When the ordered InTe0.5Se0.5 (11-20) surface (R-3m, no. 166) (8.5 Å thick film) is calculated with HSE06, the calculated energy band gap is 0.00 eV. When YPt2GaSi (P4/nmm, no. 129) is calculated with BEEF-vdW, the density of states within about 0.2 eV of the Fermi energy is 0.518 states/eV per atom. When a neutral vacancy on the niobium sublattice (site 3 of 5) in Nb11W (Immm, no. 71) (Nb-rich environment, 36 atoms per supercell) is calculated with PET-OMat-S (machine-learned potential), the defect formation energy is 3.19 eV. We ran HSE06 on LaAu2AgAl2 (P-3m1, no. 164) and found that its density of states within about 0.2 eV of the Fermi energy is 0.417 states/eV per atom. We ran PBEsol on HfCo4As2 (P4_2/mnm, no. 136) and found that its formation enthalpy is -0.45 eV per atom. We ran vdW-DF-C09 on the Ti6MoCo5 (010) surface (Cmmm, no. 65) (18.8 Å thick film) and found that its calculated energy band gap is 0.00 eV. When CaAg2ZnF8 (C2/m) is calculated with r2SCAN, the a-axis lattice constant is 7.209 Å, the lattice parameter b is 6.888 Å and the cell parameter along the c axis is 6.944 Å. When a neutral vacancy on the zinc sublattice (8-fold site) in Ca2Zn3Ga4Sn (P-4m2, no. 115) (30-atom supercell, elemental reference states) is calculated with PBEsol, the defect formation energy is 0.49 eV. When substitutional hydrogen on the oxygen site in NbO (Pm-3m, no. 221) (substitution level 1/12) is calculated with HSE06, the density of states within about 0.4 eV of the Fermi energy is 0.243 states/eV per atom. We ran LC-ωPBE on a neutral lithium interstitial in Li3As (P6_3/mmc, no. 194) (simulation box of 24 atoms) and found that its calculated highest occupied to lowest unoccupied eigenvalue gap is 0.000 eV. When Ag4Cl2IBr (I-4, no. 82) is calculated with PBEsol, the atomic volume is 28.2 Å³ per atom. When the K2CuNbSe4 (010) surface (Fddd, no. 70) (13.4 Å thick film) is calculated with HISS (remark: doubtful: it includes the strain energy of another functional's geometry), the surface energy σ is 0.19 J m⁻². When the (11-20) surface of RbWCl6 (R-3m) (4.7 Å film) is calculated with r2SCAN, the electron work function is 5.17 eV. When substitutional cobalt on the aluminum site (6-fold site) in Nb6Al7 (R-3m, no. 166) (substitution level 1/28) is calculated with r2SCAN+rVV10, the density of states within about 0.4 eV of the Fermi energy is 0.537 states/eV per atom. We ran HSE06 on the (110) surface of PdZn5 (Amm2) (3.5 Å film) (remark: doubtful: it includes the strain energy of another functional's geometry) and found that its surface energy σ is 0.94 J m⁻². When corundum-type In2O3 is calculated with r2SCAN, the atomic volume is 12.8 Å³ per atom. In the lab, it shows a volume of 12.61 Å³/atom (diffraction).